## Pb3(PO4)2 in C2/m
a Pourbaix diagram (r²SCAN+rVV10, with tabulated energies of ions and oxides) results
maximum fraction of atoms other than O and H dissolved or released as gas at pH 5 to 9 and 0.6 to 1 V: 20 %
Pilling–Bedworth-type ratio (O-containing solid product volume over parent volume) at the point of lowest stability in the pH 5 to 9, 0.6 to 1 V window: 0.9
maximum Pourbaix decomposition energy over pH 5 to 9 and 0.6 to 1 V: 0.03 eV atom⁻¹
log₁₀ S_max (solubility S in mol kg⁻¹, pH 5 to 9, E = 0.6 to 1 V): -3.4

## wulfenite (lead molybdenum oxide) in I4_1/a, #88
a Pourbaix diagram (r²SCAN, with tabulated energies of ions and oxides) results
maximum fraction of atoms other than O and H dissolved or released as gas at pH 5 to 9 and 0.6 to 1 V: 0.0 %
Pilling–Bedworth-type ratio (O-containing solid product volume over parent volume) at the point of lowest stability in the pH 5 to 9, 0.6 to 1 V window: 0.0
maximum Pourbaix decomposition energy over pH 5 to 9 and 0.6 to 1 V: 0.00 eV atom⁻¹
log₁₀ S_max (solubility S in mol kg⁻¹, pH 5 to 9, E = 0.6 to 1 V): -7.8

## tetragonal PbTiO3 in P4mm
a Pourbaix diagram (r²SCAN+rVV10, with tabulated energies of ions and oxides) results
maximum fraction of atoms other than O and H dissolved or released as gas at pH 5 to 9 and 0.6 to 1 V: 50 %
Pilling–Bedworth-type ratio (O-containing solid product volume over parent volume) at the point of lowest stability in the pH 5 to 9, 0.6 to 1 V window: 0.5
maximum Pourbaix decomposition energy over pH 5 to 9 and 0.6 to 1 V: 0.03 eV atom⁻¹
log₁₀ S_max (solubility S in mol kg⁻¹, pH 5 to 9, E = 0.6 to 1 V): -2.5

## Cd2Ir2O7 in Fd-3m
a Pourbaix diagram (r²SCAN, with tabulated energies of ions and oxides) results
maximum fraction of atoms other than O and H dissolved or released as gas at pH 5 to 9 and 0.6 to 1 V: 50 %
Pilling–Bedworth-type ratio (O-containing solid product volume over parent volume) at the point of lowest stability in the pH 5 to 9, 0.6 to 1 V window: 0.0
maximum Pourbaix decomposition energy over pH 5 to 9 and 0.6 to 1 V: 0.27 eV atom⁻¹